Calculated properties

[r2SCAN+D3(BJ)] Xe (space group Im-3m), pressurized to 1.5 GPa: theoretical band gap = 7.08 eV; vs measured: Xe (Fm-3m) at ambient pressure: band gap 9.33 eV (limit of the j=3/2 exciton series)